Simulation summary

Crystal; Symmetry; System; Functional; Remark; Result; measured
Rh5TlAl4; P4/mmm; -; PET-OMat-S (machine-learned potential); -; bulk elastic modulus 166 GPa; -
BaFeO2H; P4/mmm; ↑↑ spin arrangement; MS-B86bl; -; net magnetization 0.7 μB per atom; -
hexagonal Cr2N; -; +3% uniaxial strain parallel to [1-100]; PET-OMat-S (machine-learned potential); -; atomic volume 10 Å³ per atom; unstrained Cr2N (P-31m): volume 9.97 Å³/atom (diffraction)
FrMnP; P4/nmm; -; GGA-PBEsol; -; min. optical phonon freq. at Γ (imag. as negative) 33.64 cm^-1; -
ordered Cs0.5K0.5Te0.5Se0.5; P3m1; -1.2% uniaxial strain parallel to [11-20]; DFT-LDA; doubtful; hole effective mass mh* harmonically averaged over directions 1.287 m_0; -
Mg3ZnGa2P2N8; P1; -; r²SCAN; -; hole effective mass mh* harmonically averaged over directions 1.336 m_0; -
Ta2Co3NiSi6; R3m; at a pressure of 9 GPa; GGA-PBEsol; -; density of states within about 0.4 eV of the Fermi energy 0.353 states/eV per atom; -
IrSeBr; Pmmn; -; rVV10; -; min. optical phonon freq. at Γ (imag. as negative) 58.31 cm^-1; -
Ba2ZnWO6; R-3m; -; r²SCAN; -; calculated band gap 3.4 eV; -
Ba2Nb5O9; P4/mmm; +0.75% (100) biaxial strain; HSE; -; "density of states within about 0.4 eV of the Fermi energy 0.113 states/eV per atom; strain-induced change in total energy 1.982 meV/atom; half-trace of the in-plane stress tensor (compression negative) 3.103 GPa"; -
Co3PtNi2; P3m1; -; r²SCAN; -; "density of states within about 0.2 eV of the Fermi energy 0.893 states/eV per atom; spin polarization near the Fermi level -68.91 %; largest on-site spin moment 1.959 Bohr magnetons"; -
Rb2HfClBr5; I4mm; -; GGA-PBEsol; doubtful; electron effective mass m* 1.20 m_0; -
CrCoGe; P63/mmc; -; GGA-PBEsol; -; "ρ_calc 8.602 g/cc; mean NN distance 2.390 Å; a 4.046 Å; unit cell dimension c 4.999 Å; average distance from the Cr site to its 14 nearest neighbors 2.628 Å"; a = 4.092, c = 5.145 Å (300 K, diffraction)
Ce2S2Cl5; Cmmm; -; SevenNet-0 (machine-learned potential); -; bulk elastic modulus 23 GPa; -
Cr2BiTe6; P-31m; spin-polarized, FM; HLE17; -; "density of states within about 0.4 eV of the Fermi energy 0.590 states/eV per atom; spin polarization near the Fermi level 7.07 %; largest on-site spin moment 3.542 Bohr magnetons"; -
NbRuGe; P-6m2; -; MS-B86bl; -; E_f -0.5 eV atom⁻¹; -
LaNiAs2; P4/nmm; +1% biaxial strain in the (001) plane; PET-MAD-S 1.6 (machine-learned potential); -; "strain-induced change in total energy 1.114 meV/atom; half-trace of the in-plane stress tensor (compression negative) 0.871 GPa"; -
C14H12O8S4; P-1; +1.2% uniaxial strain along [100]; M06-2X; -; calculated Eg (direct) 4.037 eV; -
Al5SiTe4; I4/m; -; HSE; -; calculated band gap 0.0 eV; -
C12H4I4Se2S4; P-1; -; r2SCAN+D3(BJ)-ATM; -; atomic volume 18 Å³ per atom; -
LiCu3ZrTe4; P-43m; +3.6% [001]/[110] shear strain; GGA-PBEsol; -; "photon energy at which the absorption coefficient reaches 10 μm⁻¹ 1.973 eV; spectral reflectance at 589 nm 40.18 %; RI at 589 nm 4.293; k at 589 nm 0.830; RI at 193 nm 2.051; k at 193 nm 2.035"; -
MgHg2Zn3Te6; Cm; -; DFT-LDA; -; electron effective mass m* 0.04 m_0; -
D03 Fe3Al; -; +1.5% uniaxial strain parallel to [110]; DFT-LDA; -; "orbital part of the moment on the most strongly magnetic element 0.039 Bohr magnetons; strain-induced change in total energy 1.993 meV/atom; uniaxial stress (tension positive) 3.886 GPa"; -
CuMnPO5; P-1; -; MACE-MPA-0 (machine-learned potential); -; "Hill shear modulus 32.08 GPa; Young's modulus (Voigt–Reuss–Hill average) 85.29 GPa; ν (Hill average) 0.329; polycrystalline longitudinal sound velocity 5.594 km/s; shear sound speed (polycrystalline) 2.823 km/s; Debye temperature derived from elastic moduli 413.5 K"; -
LaLu5IrSe2; Amm2; -; N12; -; density of states within about 0.2 eV of the Fermi energy 0.729 states/eV per atom; -
Ba2RhPdSn4; Amm2; +3% (100) biaxial strain; TPSS; doubtful: the k-mesh, or the interpolation on it, may be too coarse; density of states within about 0.2 eV of the Fermi energy 0.477 states/eV per atom; -
ZnSnSb2; I-42d; +3% uniaxial strain parallel to [100]; r²SCAN; -; "strain-induced change in total energy 4.355 meV/atom; uniaxial stress (tension positive) 1.514 GPa"; -
ordered Mg0.25Cd0.5Zn0.25S; P-42m; cell parameters taken from MgCd2ZnSe4; AM05; -; calculated band gap 1.5 eV; -
HfCoSi; Pnma; +2.4% biaxial strain in the (001) plane; PET-OMat-S (machine-learned potential); -; "strain-induced change in total energy 13.52 meV/atom; half-trace of the in-plane stress tensor (compression negative) 6.013 GPa"; -
Sr2CrTaO6; P4/mbm; -; PBEsol+DMFT; not the ground state; "maximum long-time d-shell magnetic moment in the paramagnetic phase 2.885 Bohr magnetons; largest instantaneous d-electron local moment 3.033 Bohr magnetons"; -
NbWMo2Te8; Pmm2; -; r2SCAN+rVV10; -; density of states within about 0.4 eV of the Fermi energy 0.315 states/eV per atom; -
BaCdNH; P63mc; -; GGA-PBEsol; -; atomic volume 18 Å³ per atom; -